DFT results

| Compound | Space group | System | experiment | Method | Remark | Result |
|---|---|---|---|---|---|---|
| AuLiSn2 | P-3m1 | (10-10) slab, film thickness 11.3 Å | - | r²SCAN | doubtful: it includes the strain energy of another functional's geometry | surface energy γ 0.7 J/m2 |
| CaPtSi3 | I4mm | Sr-for-Ca substitution (Sr_Ca), site fraction 1/5 | - | PBEsol | - | DOS near EF (about ±0.4 eV) 0.286 states/eV per atom |
| N4NbO4Ta3 | P1 | - | - | revPBE | - | computed energy gap 2.1 eV |
| MgZnO2 | R-3m | - | MgZnO2 (alloy, P63mc): band gap 4.5 eV (film) | PBE | - | computed minimum direct band gap 2.064 eV |
| AlInPSb | Pmm2 | neutral In antisite on the Al site (In_Al), 32-atom simulation cell | - | PBEsol | - | average nearest-neighbor outward relaxation at the defect site 0.138 angstrom; largest displacement magnitude among host-lattice atoms 0.147 angstrom |
| AlAsGaSb | P3m1 | - | - | PBE | - | atomic volume 27 Å^3/atom |
| MnSe | Fm-3m | - | MnSe (α, Fm-3m): formation enthalpy -177.9 kJ/mol (298 K) | LDA | - | ΔHf 0.0 eV atom⁻¹ |
| Be3Mn | Pm-3m | (1 1 1) slab, film thickness 7.4 Å | - | LDA | - | workfunction 5.4 eV |
| AlCd2GaS14Y6 | P3 | - | - | LDA | - | excess enthalpy over a mechanical mixture of P63 Y3CdAlS7 and P63 Y3CdGaS7 -0.003 meV atom⁻¹ |
| LiNaNb2O6 | R3 | Hg-for-Na substitution (Hg_Na), site fraction 1/4 | - | PET-OMat-S (machine-learned potential) | - | energy of substitution 4.1 eV |
| GeIrPtSi | P21/m | (0 1 0) slab, film thickness 3.7 Å | - | PBE | - | mean nearest-neighbour (NN) spacing 2.378 angstrom; z_max − z_min of the slab's atomic positions 3.040 angstrom; minimum interatomic distance 2.335 angstrom |
| Al2CoCu | Pmc21 | - | - | SevenNet-0 (machine-learned potential) | - | bulk elastic modulus 129 GPa |
| ordered PbS0.8Se0.2 | C2/m | (1 0 0) slab, film thickness 18.5 Å | - | r²SCAN | - | CBM depth below vacuum 3.8 eV |
| stishovite (SiO2) | P42/mnm | (101) surface, 6.8 Å film | SiO2 (amorphous): ionisation energy 9.4 eV | PBEsol | - | ionisation energy 7.1 eV |
| BiGe2SbTe5 | Cm | (0 1 0) slab, film thickness 12.1 Å | - | PET-MAD-S 1.6 (machine-learned potential) | - | surface energy γ 0.1 J/m2 |
| ordered W0.5Mo0.5O3 | Pm | freestanding sheet, 1 monolayer | - | LDA | doubtful: it includes the strain energy of another functional's geometry | ΔHf -2.2 eV atom⁻¹ |
| Ag6Cl8Mg | Fm-3m | - | - | PBEsol | - | computed largest energy gap near the Fermi level 0.985 eV; computed HOMO-LUMO gap 0.985 eV |
| BrNNaTi | R3m | - | - | MACE-MPA-0 (machine-learned potential) | - | ΔHf -1.1 eV atom⁻¹ |
| InSc2 | P63/mmc | (11-20) slab, film thickness 7.6 Å | - | PBE | - | mean nearest-neighbour (NN) spacing 3.004 angstrom; z_max − z_min of the slab's atomic positions 5.248 angstrom; minimum interatomic distance 2.911 angstrom |
| Cd3SSe2 | I-4m2 | - | - | PBE | - | ΔHf -0.6 eV atom⁻¹ |
| SnSi2Ge3 | P3m1 | - | - | PBEsol | - | C33 145.9 GPa; C44 39.83 GPa; Poisson's ratio νH in the Hill approximation 0.239; Vickers hardness (empirical model) 6.539 GPa; longitudinal sound velocity vl (polycrystalline) 5.244 km/s; aggregate shear-wave velocity VS 3.070 km/s |
| ordered Ga0.5Al0.5N | C222 | neutral Al monovacancy (V_Al), in-plane biaxial strain of -1.5%, (110) orientation (pseudocubic {100}), 32-atom simulation cell, elemental phases as reference | - | PBE | doubtful: it includes the strain energy of another functional's geometry | defect formation energy 9.3 eV |
| GeO6Ti2 | C2 | - | - | MACE-MPA-0 (machine-learned potential) | - | ΔHf -2.7 eV atom⁻¹ |
| body-centered cubic Li | - | - | a = 3.51 Å (bcc, higher-temperature allotrope) | PBE | - | unit-cell parameter a 3.430 angstrom |
| CNTi2 | Cmmm | - | - | PET-OMAD-S (machine-learned potential) | - | ΔHf -1.5 eV atom⁻¹ |
| theta-Al2O3 | - | - | Al2O3 (phase not stated): formation enthalpy -1630 kJ/mol (298 K) | r2SCAN+D4 | doubtful: it includes the strain energy of another functional's geometry | ΔHf -3.4 eV atom⁻¹ |
| orthorhombic CuS | Cmcm | (001) surface, 21.9 Å film | - | PBE | - | mean nearest-neighbour (NN) spacing 2.210 angstrom; z_max − z_min of the slab's atomic positions 19.09 angstrom; minimum interatomic distance 2.113 angstrom |
| GaIn2O6Sc | R3 | - | - | PW91 | - | me* 0.28 m_e |
| fcc HNi | - | (0 0 1) slab, film thickness 9.3 Å | - | PBEsol | doubtful | DOS near EF (about ±0.2 eV) 0.506 states/eV per atom |
| Al3Zn | P63/mmc | - | - | SevenNet-0 (machine-learned potential) | - | atomic volume 16 Å^3/atom |
| Cd3HgS3Se | P3m1 | neutral Cd self-interstitial (Cd_i), relative to the pure elements, supercell of 32 atoms | - | LDA | doubtful: it includes the strain energy of another functional's geometry | defect formation energy 0.5 eV |
| AlSi3Ti4 | Pm | Ga-for-Si substitution (Ga_Si) (site 2 of 3), x_Ga = 8.33% | - | PBEsol | - | DOS near EF (about ±0.4 eV) 0.533 states/eV per atom |